Computed values

We ran HSE06 on BiSb3Te6 (C2/m) (remark: doubtful: it includes the strain energy of another functional's geometry) and found that its energy difference ΔE with respect to the Pm ordered configuration is -0.677 meV per atom.
We ran PBE+D3(BJ) on Sn4ZrS2Se8 (P-3m1) (under 6 GPa pressure) and found that its cell parameter a is 3.702 angstrom, its lattice constant c is 27.65 angstrom, its crystallographic density Dx is 6.386 g/cm^3, its average nearest-neighbor distance ⟨dNN⟩ is 2.647 angstrom and its average distance from the Sn site to its 6 nearest neighbors is 2.650 angstrom.
We ran PBE on TaVRe (Imma) and found that its volume per atom is 15.9 Å³/atom.
When YLuSi2O7 (C2) is calculated with MACE-MPA-0 (machine-learned potential) (remark: without LO-TO splitting), the highest phonon wavenumber at q = 0 (without LO–TO splitting) is 1039 cm-1.
When SnSi2O6 (C222) (-1.5% biaxial strain in the (100) plane) is calculated with r2SCAN (remark: doubtful), the directional harmonic mean hole mass ⟨1/mh*⟩⁻¹ is 2.776 mₑ.
We ran PBEsol on In4AlP2Sb3 (R3m) (+1.5% (0001) biaxial strain) and found that its volume per atom is 30.3 Å³/atom.
When Bi2FeNiO6 (R3) (uniaxial ε_[0001] = +2.25%, ε⊥ = 0) is calculated with PBEsol, the N(E) within ~0.2 eV of EF is 0.494 states/eV per atom, the near-EF spin polarization is -97.82 %, the largest atomic spin magnetic moment is 1.981 Bohr magnetons, the strain energy is 2.480 meV per atom and the uniaxial tensile stress (negative in compression) is 3.401 GPa.
We ran LDA on a sheet of SnBiSbTe4 (+1% uniaxial strain in its plane, at right angles to a shortest lattice vector) and found that its me* is 0.10 mₑ.
We ran SevenNet-l3i5 (machine-learned potential) on TaO2 (tantalum(IV) oxide) (I41/amd) and found that its volume per atom is 12.3 Å³/atom. When TaO2 (I41/a) is measured, the volume is 11.31 Å³/atom (diffraction).
When Al5PAs4 (Cm) (same cell size and shape as Ga5PAs4) is calculated with PBE0, the computed direct gap Eg,dir is 3.634 eV.
We ran RPBE on CoZnTe2 (P-3m1) (uniaxial ε_[11-20] = +1.5%, ε⊥ = 0) and found that its N(E) within ~0.2 eV of EF is 0.756 states/eV per atom, its mean Fermi speed is 3.927 10⁵ m/s, its strain energy is 1.856 meV per atom and its uniaxial tensile stress (negative in compression) is 1.881 GPa.
When WMo3Ag2Pt2 (Pmm2) is calculated with PBE, the volume per atom is 15.9 Å³/atom.
When Mg6LuSc (P-6m2) is calculated with PBEsol, the N(E) within ~0.2 eV of EF is 0.871 states/eV per atom.
We ran PBEsol on HgPbSe2 (P3m1) and found that its directional harmonic mean hole mass ⟨1/mh*⟩⁻¹ is 0.514 mₑ.
We ran SevenNet-0 (machine-learned potential) on Sn6O (P-31c) and found that its volume per atom is 23.5 Å³/atom.
When Ta2TiMoS8 (Pmm2) is calculated with r2SCAN+D3(BJ), the enthalpy of formation is -1.20 eV per atom.
We ran PBE on Mn3TeO6 (trimanganese tellurate) (R-3) (-1% (0001) biaxial strain) (remark: not the ground state) and found that its volume per atom is 12.4 Å³/atom. Experiment gives unstrained Mn3TeO6 (R-3) a volume of 12.11 Å³/atom (293 K, diffraction).
We ran PBE on ZrGeSi4N8 (Pm) (-1.2% (001) biaxial strain) and found that its volume per atom is 11.8 Å³/atom.
We ran PBE on YAlO3 (C2/m) and found that its volume per atom is 12.1 Å³/atom. When YAlO3 (P63/mmc) is measured, the volume is 12.34 Å³/atom (diffraction).
We ran optB88-vdW on ZnSnN2 (zinc tin nitride) (R3m) and found that its volume per atom is 14.2 Å³/atom.
We ran HSE06 on SnPbO2 (Cm) and found that its computed band gap Eg is 2.12 eV.
We ran PBE0 on TiSnO4 (I-4m2) and found that its computed band gap Eg is 4.61 eV.
When beta-divanadium nitride (P-31m) is calculated with r2SCAN, the N(E) within ~0.2 eV of EF is 0.513 states/eV per atom.
We ran PBE+D3(BJ) on Ga4Se3S (P-6m2) and found that its directional harmonic mean hole mass ⟨1/mh*⟩⁻¹ is 0.253 mₑ and its total energy with respect to the P3m1 configuration with 17% unlike-atom pairs is 0.008 meV per atom.
We ran PW91 on low quartz (silicon(IV) oxide) (+2% uniaxial deformation along [0001]) and found that its me* is 0.51 mₑ. As measured, SiO2 (amorphous) has an electron mass of 0.5 m_e (film, tunnelling effective mass, thermally grown thin oxide, Fowler-Nordheim tunnelling).
When VTiSi2 (Cmmm) is calculated with PET-MAD-S 1.6 (machine-learned potential), the VRH shear modulus G is 65.50 GPa, the VRH Young's modulus is 171.0 GPa, the Poisson's ratio (Voigt–Reuss–Hill average) is 0.305, the longitudinal sound speed in the polycrystalline material is 7.022 km s⁻¹, the transverse sound velocity vt of the polycrystalline aggregate is 3.719 km s⁻¹ and the Debye temperature ΘD from the average sound velocity is 518.6 K.
When TiSiC2 (P3m1) (+1.2% (0001) biaxial strain) is calculated with HSE06, the computed direct gap Eg,dir is 1.718 eV.
We ran SevenNet-0 (machine-learned potential) on TiTa (Cmmm) (+3% (001) biaxial strain) and found that its strain energy is 6.203 meV per atom and its mean in-plane stress σ∥ (positive = tensile) is 2.160 GPa.
When SnSi7C8 (Cm) is calculated with LDA, the directional harmonic mean hole mass ⟨1/mh*⟩⁻¹ is 0.717 mₑ.
When MnPS3 (manganese thiophosphate) (C2/m) is calculated with r2SCAN, the largest atomic spin magnetic moment is 4.252 Bohr magnetons. Measurements on MnPS3 (C2/m) find an ordered moment of 4.43 μB (monoclinic layered, antiferromagnetic, for Mn, neutron powder diffraction).
When Cs2SrZnBr6 (I4/m) is calculated with PBE, the crystallographic density Dx is 4.085 g/cm^3, the average nearest-neighbor distance ⟨dNN⟩ is 2.930 angstrom, the cell parameter a is 7.987 angstrom, the lattice constant c is 11.45 angstrom and the average distance from the Sr site to its 6 nearest neighbors is 3.031 angstrom.
We ran r2SCAN on IrCu (Pm-3m) (remark: doubtful: it includes the strain energy of another functional's geometry) and found that its energy per atom referenced to the CuPt-type structure is 194.1 meV per atom.